Calculated properties

Antimony at the silicon position in ordered Sn0.5Si0.5O2 (space group Pc, No. 7) (site fraction 1/4) was studied in LDA, where its lattice parameter along the a axis equals 5.468 Å, its b equals 8.490 Å, its cell parameter along the c axis equals 4.092 Å, its average of the 4 shortest interatomic distances from the doping site equals 1.916 Å and its per-atom volume change ΔV/V_0 equals 3.991 %.
Mg3ZnO4 (space group P4/mmm) (under +1.6% of biaxial strain in the (001) plane) was studied in PBE, where its lattice parameter along the a axis equals 4.341 Å and its cell parameter along the c axis equals 4.220 Å.
Within r²SCAN+D3(BJ), 2H-niobium diselenide (space group P63/mmc, No. 194) is found to have a lattice parameter along the a axis of 3.461 Å and a cell parameter along the c axis of 12.57 Å. As measured, it has a = 3.44 Å (2H (C27)).
In2GeSiO7 (space group Cm, No. 8) was studied in PBEsol (remark: doubtful), where its lattice parameter along the a axis equals 6.600 Å.
Within PBE, manganese at the cobalt position (6-fold site) in thiospinel tricobalt tetrasulfide (Mn doping level: 16.7%) (remark: doubtful) is found to have a lattice parameter along the a axis of 9.372 Å, an average of the 6 shortest interatomic distances from the doping site of 2.329 Å and a per-atom volume change ΔV/V_0 of 2.541 %.
Within PBEsol, a free-standing 2D crystal of BiSbTe3 is found to have a lattice parameter along the a axis of 4.281 Å, a b of 7.427 Å and a vertical height h between the lowest and highest atoms of 7.431 Å.
Mo3MnAl2 (space group P4mm) was studied in PBEsol, where its lattice parameter along the a axis equals 3.092 Å, its cell parameter along the c axis equals 8.955 Å, its D_calc equals 7.693 g/cm^3, its mean nearest-neighbour distance equals 2.591 Å and its average distance between Mn and its 14 nearest neighbours equals 2.787 Å.
V substituting for Ti (next to 3 C and 3 N) in Ti2HfCN2 (space group P3m1) (25% V) was studied in r²SCAN, where its lattice parameter along the a axis equals 3.094 Å, its cell parameter along the c axis equals 7.461 Å, its average of the 6 shortest interatomic distances from the doping site equals 2.135 Å and its per-atom volume change ΔV/V_0 equals -1.686 %.
Within PBEsol, YTaW4 (space group F-43m, No. 216) is found to have a lattice parameter along the a axis of 7.584 Å, a D_calc of 15.31 g/cm^3, a mean nearest-neighbour distance of 2.835 Å and an average distance between W and its 6 nearest neighbours of 2.681 Å.
Within PBE, HfZr2Ni3Sn3 (space group Imm2, No. 44) is found to have a lattice parameter along the a axis of 4.341 Å, a b of 13.02 Å, a cell parameter along the c axis of 6.138 Å, a D_calc of 8.550 g/cm^3, a mean nearest-neighbour distance of 2.650 Å and an average distance between Zr and its 4 nearest neighbours of 2.663 Å.
Aluminum at the tin position in ordered Sn0.25Si0.75C (space group P-43m, No. 215) (site fraction 1/8) was studied in r²SCAN, where its lattice parameter along the a axis equals 4.512 Å, its average of the 4 shortest interatomic distances from the doping site equals 1.992 Å and its per-atom volume change ΔV/V_0 equals -0.885 %.
Mercury at the zinc position in B2 YZn (space group Pm-3m, No. 221) (site fraction 1/16) was studied in PBEsol, where its lattice parameter along the a axis equals 3.526 Å, its average of the 8 shortest interatomic distances from the doping site equals 3.113 Å and its per-atom volume change ΔV/V_0 equals 1.260 %.
Within r²SCAN, silicon at the arsenic position in Ga3As2P (space group I-4m2, No. 119) (site fraction 1/10) is found to have a lattice parameter along the a axis of 3.958 Å, a cell parameter along the c axis of 16.73 Å, an average of the 4 shortest interatomic distances from the doping site of 2.377 Å and a per-atom volume change ΔV/V_0 of -0.196 %.
Within PBE, CSi3 (space group R-3, No. 148) is found to have a lattice parameter along the a axis of 8.250 Å, a cell parameter along the c axis of 5.560 Å, a D_calc of 2.926 g/cm^3, a mean nearest-neighbour distance of 1.859 Å and an average distance between C and its 4 nearest neighbours of 1.859 Å.
SnSi4C2Ge3 (space group Cm) was studied in PBEsol, where its lattice parameter along the a axis equals 12.20 Å, its b equals 3.643 Å, its cell parameter along the c axis equals 8.987 Å, its D_calc equals 4.516 g/cm^3, its mean nearest-neighbour distance equals 2.079 Å and its angle between the a and c axes of the conventional cell equals 119.5 degrees.
W3SiGe5 (space group Fmm2, No. 42) was studied in PBE, where its lattice parameter along the a axis equals 4.700 Å, its b equals 14.11 Å, its cell parameter along the c axis equals 8.205 Å, its D_calc equals 11.51 g/cm^3, its mean nearest-neighbour distance equals 2.669 Å and its minimum interatomic distance equals 2.653 Å.
Within r²SCAN, phosphorus at the oxygen position (next to 3 Mg and 1 Zn) in ordered Mg0.5Zn0.5O (space group P3m1, No. 156) (site fraction 1/18) is found to have a lattice parameter along the a axis of 3.294 Å, a cell parameter along the c axis of 5.234 Å, an average of the 4 shortest interatomic distances from the doping site of 2.346 Å and a per-atom volume change ΔV/V_0 of 4.151 %.
Within LDA, wurtzite gallium arsenide (space group P63mc, No. 186) is found to have a lattice parameter along the a axis of 3.969 Å, a cell parameter along the c axis of 6.544 Å, a D_calc of 5.382 g/cm^3, a mean nearest-neighbour distance of 2.435 Å and a minimum interatomic distance of 2.435 Å. In the lab, GaAs (P63mc) shows a = 3.989, c = 6.564 Å (powder). In the lab, GaAs (phase not stated) shows a density of 5317 kg/m³ (4 K).
Within PBE, hcp iron (space group P63/mmc, No. 194) (remark: doubtful) is found to have a lattice parameter along the a axis of 2.458 Å and a cell parameter along the c axis of 3.887 Å.
Within PBE, gallium at the silicon position in Ge5Si (space group Cm, No. 8) (+1.5% biaxial strain in the (11-20) plane (cubic {110}), 11.1% Ga substitution) is found to have a lattice parameter along the a axis of 7.104 Å, a b of 4.017 Å, a cell parameter along the c axis of 10.03 Å, an average of the 4 shortest interatomic distances from the doping site of 2.494 Å and a per-atom volume change ΔV/V_0 of 0.003 %.
Within PBEsol, Sb substituting for Si in zinc-blende SiGe (space group F-43m) (1 in 16) is found to have a lattice parameter along the a axis of 5.568 Å, an average of the 4 shortest interatomic distances from the doping site of 2.630 Å and a per-atom volume change ΔV/V_0 of 1.560 %.
Within PBE, arsenic at the selenium position in PbGe3SeSTe2 (space group Pm, No. 6) (site fraction 1/4) is found to have a lattice parameter along the a axis of 6.145 Å, a b of 4.108 Å, a cell parameter along the c axis of 8.658 Å, an average of the 6 shortest interatomic distances from the doping site of 2.916 Å and a per-atom volume change ΔV/V_0 of -0.516 %.
Within PBEsol, ordered Hf0.8Zr0.2N (space group C2/m, No. 12) is found to have a lattice parameter along the a axis of 5.510 Å, a b of 3.183 Å and a cell parameter along the c axis of 13.15 Å.
Within PBEsol, lead at the tantalum position in Ta2NbC3 (space group P-3m1, No. 164) (site fraction 1/8) is found to have a lattice parameter along the a axis of 3.183 Å, a cell parameter along the c axis of 7.766 Å, an average of the 6 shortest interatomic distances from the doping site of 2.342 Å and a per-atom volume change ΔV/V_0 of 3.394 %.
Within PBEsol, Zn substituting for Pt in L11 PtCu (space group R-3m) (1 in 16) is found to have a lattice parameter along the a axis of 2.695 Å, a cell parameter along the c axis of 12.73 Å, an average of the 12 shortest interatomic distances from the doping site of 2.648 Å and a per-atom volume change ΔV/V_0 of -0.371 %.
Within PBE, Ga3PSb2 (space group I-4m2) is found to have a lattice parameter along the a axis of 4.232 Å, a cell parameter along the c axis of 17.92 Å, a D_calc of 5.006 g/cm^3, a mean nearest-neighbour distance of 2.563 Å and a minimum interatomic distance of 2.478 Å.
Antimony at the silicon position (next to 1 Mo, 5 Pt and 2 Si) in MoPt2Si3 (space group Pmc21, No. 26) (site fraction 1/12) was studied in PBEsol, where its lattice parameter along the a axis equals 3.510 Å, its b equals 9.241 Å, its cell parameter along the c axis equals 5.521 Å, its average of the 8 shortest interatomic distances from the doping site equals 2.710 Å and its per-atom volume change ΔV/V_0 equals 2.721 %.
Within PBEsol, Si3Ge2C3 (space group Fmm2, No. 42) is found to have a lattice parameter along the a axis of 6.675 Å, a b of 6.758 Å, a cell parameter along the c axis of 9.385 Å, a D_calc of 4.166 g/cm^3, a mean nearest-neighbour distance of 1.988 Å and a minimum interatomic distance of 1.906 Å.
Oxygen at the boron position in ThB2C (space group R-3m, No. 166) (site fraction 1/12) was studied in r²SCAN, where its lattice parameter along the a axis equals 6.741 Å, its cell parameter along the c axis equals 11.58 Å, its mean dopant–nearest-neighbour distance equals 1.473 Å and its per-atom volume change ΔV/V_0 equals 1.855 %.
Hafnium at the calcium position in CaGaN (space group P4/nmm, No. 129) (site fraction 1/8) was studied in PBE, where its lattice parameter along the a axis equals 3.561 Å, its cell parameter along the c axis equals 7.424 Å, its average of the 5 shortest interatomic distances from the doping site equals 2.248 Å and its per-atom volume change ΔV/V_0 equals -3.313 %.
TaNbW2 (space group P2/m) was studied in PBEsol, where its lattice parameter along the a axis equals 2.786 Å, its b equals 4.521 Å and its cell parameter along the c axis equals 5.306 Å.
TiCuSb (space group P63/mmc, No. 194) was studied in PBE, where its lattice parameter along the a axis equals 4.526 Å, its cell parameter along the c axis equals 5.781 Å, its D_calc equals 7.552 g/cm^3, its mean nearest-neighbour distance equals 2.705 Å and its minimum interatomic distance equals 2.613 Å.